Computed values

r²SCAN gives tetragonal SrAu2O4 (space group I4_1/a, No. 88) a V/N of 14.1 A^3/atom. Experimentally, SrAu2O4 (I41/a) has a volume of 13.88 Å³/atom (diffraction).
PET-MAD-S 1.6 (machine-learned potential) predicts that rhombohedral ZnSiN2 (space group R3m, No. 160) (-1.6% biaxial strain in the (0001) plane) has an elastic strain energy of 7.081 meV per atom and an average in-plane normal stress (+ tensile, − compressive) of -7.004 GPa.
r²SCAN gives PbAl2ZrO6 (space group R32) a V/N of 10.5 A^3/atom.
GGA-PBEsol predicts that cubic Ti2C (space group Fd-3m, No. 227) (+1.5% biaxial strain in the (001) plane) has an average DOS within approximately ±0.4 eV of the Fermi level of 0.547 states/eV per atom.